| compound | symmetry | system | method | remark | result | observed |
|---|---|---|---|---|---|---|
| Pt2InSe3 (platinum indium selenide) | P-3m1 | - | HSE06 | - | calculated band gap 0.0 eV | - |
| MnFeAs | F-43m | - | r2SCAN | - | shear modulus 56 GPa; Young's modulus 139 GPa | - |
| ZrI2 (zirconium iodide) | P6_3/mmc | - | rev-vdW-DF2 | - | density 6.21 g/cm³ | - |
| RhMoO4 (rhodium molybdenum oxide) | Cmmm | - | r2SCAN+U | - | bulk modulus 259 GPa | - |
| Ca3Cu12BeO16 | Fmm2 | - | HSE06 | - | formation energy -1.2 eV per atom | - |
| Cs3GdSc2O6 (cesium gadolinium scandium oxide) | P6_3/mcm | - | r2SCANh | - | formation energy -2.8 eV per atom | - |
| Sc2Hf7N10 (scandium hafnium nitride) | C2/m | point defect He_i | r2SCAN | - | change of the cell's net moment with one He atom added 0.00 μB | - |
| CuNiO2 (copper nickel oxide) | C2/m | - | r2SCAN | - | calculated least direct gap 1.26 eV | - |
| Mn2FeO5 | Cmcm | - | r2SCAN | - | formation energy -1.9 eV per atom | - |
| Ac2O3 (actinium oxide) | P-3m1 | - | r2SCAN | - | formation energy -3.6 eV per atom | - |
| Mg6ScZr5N12 (magnesium scandium zirconium nitride) | P2/c | - | r2SCAN | - | calculated band gap 0.0 eV | - |
| LiCu3I4 | Pnma | - | HSE06+D3 | - | volume 27 Å³ per atom | - |
| As2 S3 Sc4 | P-3m1 | - | HSE06 | - | calculated least direct gap 1.73 eV; calculated band gap with spin-orbit coupling 0.62 eV | - |
| Cu1 Lu1 S1 Se1 | P3m1 | - | PBEsol | - | binding energy of a hydrogen-like donor 63.3 meV; orbital radius of a hydrogen-like donor 6.8 Å; static permittivity that screens a point charge 16.4 | - |
| F7 Ge2 Nb1 O1 | P2_1 | (10-1) face | r2SCAN+rVV10 | - | ionization energy 7.4 eV | - |
| KLaCo3Ge3 (potassium lanthanum cobalt germanide) | P4/nmm | - | r2SCAN+rVV10 | - | largest atomic moment 1.20 μB; magnetisation 0.00 T; size of the spin polarisation at Fermi level 0.00 %; lead of parallel spins over the best other order -36 meV per magnetic atom | - |
| Y-Pd-Pt compound YPd3Pt2 | P6/mmm | - | r2SCAN | - | density 12.39 g/cm³; energy above competing phases 72 meV/atom; cohesive energy 5.22 eV/atom; states at Fermi level 0.79 per eV per atom | - |
| La4Pt6O19 (lanthanum platinum oxide) | P-3m1 | - | r2SCAN | the magnetic order is undecided | magnetic moment 0.1 μB per atom | - |
| CoScCrO4 (cobalt scandium chromium oxide) | P4_122 | (103) face | r2SCAN | may be polar | surface energy 1.7 J/m² | - |
| L12 TaIr3 | - | - | r2SCAN | - | volume 15 Å³ per atom | volume = 14.70 Å³/atom (diffraction) |
| F2 Hf1 O2 Rb2 | I4/mmm | - | r2SCAN | - | calculated least direct gap 4.34 eV | - |
| Li2 S16 Si4 V7 | P1 | gap: HSE06, wavelength: 589, thickness: 500 | r2SCAN+rVV10 with independent particles and HSE06's gap, at long wavelengths | - | long-wave refractive index by independent particles 2.44; long-wave birefringence by independent particles 0.080 | - |
| Mg3ZnS4 (magnesium zinc sulfide) | Pmn2_1 | - | r2SCAN, without spin-orbit coupling, over all directions | - | electron effective mass 0.28 electron masses | - |
| H1 Mo1 O2 | Pnma | - | r2SCAN+U | - | shear modulus 51 GPa; Young's modulus 135 GPa | - |
| O2 Te1 Y2 | P-3m1 | - | r2SCAN+rVV10 | - | volume 19 Å³ per atom | - |
| hawleyite (CdS) | - | - | r2SCAN+rVV10 | - | magnetic moment 0.0 μB per atom | - |
| cubic In2Ge2O7 | - | (211) face | r2SCAN+rVV10 | - | surface energy 2.0 J/m² | - |
| Cd3Zn7Al4Se15 (cadmium zinc aluminum selenide) | P1 | - | r2SCANh | - | formation energy -0.9 eV per atom | - |
| pyrite-type PtP2 | Pa-3 | - | r2SCAN | - | density 9.10 g/cm³; energy above competing phases -352 meV/atom; cohesive energy 4.94 eV/atom | density = 9.25 g/cm³ (pyrite type, 298 K) |
| Ta2FeGe6 (tantalum iron germanide) | Immm | As at infinite dilution | r2SCAN | - | heat of solution of As -0.28 eV; heat of solution of As at saturation 0.33 eV; change of volume by one atom of As 1.4 Å³; excess of the heat at saturation over that from the element 0.60 eV | - |
| Cd1 Ga4 Sb4 Te4 Zn3 | Cm | - | DD-r2SCANH with spin-orbit coupling | - | calculated band gap 1.2 eV | - |
| Zr-Zn-Ga compound ZrZnGa2 | P4/mmm | point defect H_i | r2SCAN | - | binding energy of one added H atom -0.88 eV; volume that one added H atom takes up 4.7 Å³; change of the cell's net moment with one H atom added 0.00 μB | - |